DFT results

GGA-PBEsol predicts that sulfur substituting for arsenic (S_As) (site 4 of 4) in AlIn6P3As4 [Cm] (substitution level 1/12) has a lattice parameter a of 6.670 Å, a unit-cell edge length b of 3.880 Å, a unit cell dimension c of 22.68 Å, a mean dopant-site bond length (CN = 6) of 2.779 Å and a lattice volume change on a per-atom basis of -0.386 %.
r2SCAN meta-GGA gives tungsten substituting for tantalum (W_Ta) in Ta2HfK3O9 [P-3m1] (substitution level 1/6) a lattice parameter a of 5.704 Å, a unit cell dimension c of 6.990 Å, a mean dopant-site bond length (CN = 6) of 1.929 Å and a lattice volume change on a per-atom basis of -0.796 %.
HSE06 hybrid DFT predicts that tellurium substituting for vanadium (Te_V) in zircon-type lutetium orthovanadate [I4_1/amd] (substitution level 1/8) has a lattice parameter a of 7.054 Å, a unit cell dimension c of 6.287 Å, a mean dopant-site bond length (CN = 4) of 1.893 Å and a lattice volume change on a per-atom basis of 1.753 %.
r2SCAN meta-GGA gives AlIn6P7 [C2] a lattice parameter a of 13.05 Å, a unit-cell edge length b of 5.842 Å and a unit cell dimension c of 9.237 Å.
rVV10 gives ordered Hf0.5Ti0.5PtSe4 [C2] a lattice parameter a of 12.21 Å, a unit-cell edge length b of 7.202 Å, a unit cell dimension c of 6.470 Å, a ρ of 7.291 g/cm^3, a mean nearest-neighbour distance of 2.559 Å and a lattice parameter β (conventional cell) of 92.24 degrees.
r2SCAN meta-GGA predicts that Ru2CaBa3O9 [P6_3/mmc] (remark: not the ground state) has a lattice parameter a of 5.913 Å. As measured, it has a = 5.891, c = 14.571 Å (diffraction).
r²SCAN+rVV10 predicts that ReVMo2Te8 [Imm2] has a lattice parameter a of 3.529 Å, a unit-cell edge length b of 28.22 Å and a unit cell dimension c of 6.127 Å.
r2SCAN meta-GGA predicts that phosphorus substituting for carbon (P_C) (site 1 of 2) in NiZr4C3 [P6_3/mmc] (substitution level 1/18) has a lattice parameter a of 3.365 Å, a unit cell dimension c of 23.53 Å, a mean dopant-site bond length (CN = 6) of 2.490 Å and a lattice volume change on a per-atom basis of 1.595 %.
r2SCAN meta-GGA gives Al2GaP2Sb [Cm] a lattice parameter a of 13.34 Å, a unit-cell edge length b of 4.024 Å and a unit cell dimension c of 5.700 Å.
GGA-PBEsol predicts that cobalt substituting for silver (Co_Ag) (site 2 of 3) in Ag4SiSe4 [Cm] (substitution level 1/16) has a lattice parameter a of 8.787 Å, a unit-cell edge length b of 8.796 Å, a unit cell dimension c of 6.508 Å, a mean dopant-site bond length (CN = 7) of 2.606 Å and a lattice volume change on a per-atom basis of -1.945 %.
r2SCAN meta-GGA predicts that Al2Fe3Ge [P6_3/mmc] has a lattice parameter a of 4.874 Å and a unit cell dimension c of 7.561 Å.
r2SCAN meta-GGA gives gallium substituting for zinc (Ga_Zn) (site 1 of 3) in ordered Mg1.5Zn1.5La [R3m] (substitution level 1/12) a lattice parameter a of 5.070 Å, a unit cell dimension c of 24.82 Å, a mean dopant-site bond length (CN = 8) of 3.045 Å and a lattice volume change on a per-atom basis of 0.124 %.